Relaxed structures from a DFT study of cubic ZnS (F-43m) with Ga on 6.25% of the Zn sites (1.6×10²¹ cm⁻³); periodic array of neutral dopants, at the undoped r2SCAN lattice

They can include metastable forms, forms that only their symmetry keeps from distorting, and reference structures, such as a clean host or a free molecule. Many lattices were held, and may come from another functional.

A doped cell (GaZn15S16, net moment 0.9 μB), relaxed in r2SCAN on the undoped crystal's lattice:
{"group": "I-43m", "cell": {"a": 10.78}, "sites": [["Ga", "2a", 0, 0, 0], ["S", "8c", 0.1316, 0.1316, 0.1316], ["S", "24g", 0.124, 0.124, 0.6255], ["Zn", "6b", 0, 0, 0.5], ["Zn", "24g", 0.0002, 0.2522, 0.7478]]}
